Computed values

CoFePd₂ (Imm2, orthorhombic), fixed Mn₂FeCo cell
functional: HSE06
calculated E_g: 0.00 eV

Ag2ZnO4 (Fd-3m), on the lattice of Cu2ZnO4
functional: HSE12s
remark: doubtful: a missing or small moment may come from starting with too little spin, or none
calculated E_g: 0.00 eV

Co₃FeGe (Cmcm, orthorhombic), pressurized to 4 GPa
functional: PBEsol
calculated E_g: 0.00 eV

CsCl-type HfNi
functional: N12-SX
calculated E_g: 0.00 eV

Si3O4 (P21/c)
functional: HSE06
calculated E_g: 1.06 eV

3C-carborundum
functional: GFN1-xTB (tight binding)
calculated E_g: 1.93 eV
expt.: band gap = 2.2 eV (3C, 298 K)

CTe₂ (carbon ditelluride) (Pnma, orthorhombic)
functional: DD-RSH-CAM
calculated E_g: 1.99 eV

HfZr2Ti2O10 (R3m), at 5 GPa
functional: HSE06
calculated E_g: 3.36 eV

AgCa₂LiCl₆ (R3, rhombohedral), biaxially strained by +2% in the (0001) plane
functional: optPBE-vdW
calculated E_g: 3.69 eV

Ba2ZnS3 (Pnma), +1.6% biaxial strain in the (001) plane
functional: r2SCAN
calculated E_g: 2.33 eV
expt.: unstrained Ba2ZnS3 (Pnma): band gap = 3.18 eV (powder, optical absorption spectrum)

Cu2MgSnS2Se2 (C2)
functional: HSE06
calculated E_g: 1.24 eV

In₅As₂P₂Sb (P1, triclinic), ordered, space group P1, 67% unlike pairs
functional: r2SCANh
calculated E_g: 0.86 eV